Within a learned potential, quasi-harmonic to first order, on a structure that the potential relaxed and DFT didn't, chalcopyrite copper aluminum sulfide is found to have a thermal expansion along c at 300 K by a learned potential of 2.6 10⁻⁶/K.
orthorhombic magnesium silicon nitride (No. 33) was studied in a learned potential, quasi-harmonic to first order, on a structure that the potential relaxed and DFT didn't, where its thermal expansion along c at 300 K by a learned potential equals 3.0 10⁻⁶/K. When it is measured, the linear thermal expansion coefficient is 4 10⁻⁶/K (along c, 300 K, neutron powder diffraction).
aluminum arsenide was studied in a learned potential, quasi-harmonic to first order, on a structure that the potential relaxed and DFT didn't, where its thermal expansion along c at 300 K by a learned potential equals 4.0 10⁻⁶/K. In experiments on it, the linear thermal expansion coefficient is 5.2 10⁻⁶/K (sphalerite, 300 to 1100 K, mean, from lattice parameter data).
TlY(BO3)2 (R-3) was studied in a learned potential, quasi-harmonic to first order, on a structure that the potential relaxed and DFT didn't, where its thermal expansion along c at 300 K by a learned potential equals 11.2 10⁻⁶/K.